Compound & Space group & Case & Functional & Result & measured \\
\hline
InGaNAs & P3m1 & +0.8% equibiaxial strain in (0001) & PET-MAD-S 1.6 (machine-learned potential) & E_strain 0.688 meV atom⁻¹; avg. in-plane stress (+ = tension) 0.732 GPa & - \\
face-centered cubic Al & - & pressurized to 6 GPa & MEAM (force field) & volume per atom 15.5 Å³/atom & Al (Fm-3m) at ambient pressure: volume 16.41 Å³/atom (diffraction) \\
Sr3Fe2O6 & I4/mmm & - & PBE & net spin moment 0.73 Bohr magnetons per atom & - \\
ZrSnSe4 & Cmmm & - & PET-OMat-S (machine-learned potential) & lowest zone-center optical phonon frequency (negative if imaginary) -46.27 cm⁻¹ & - \\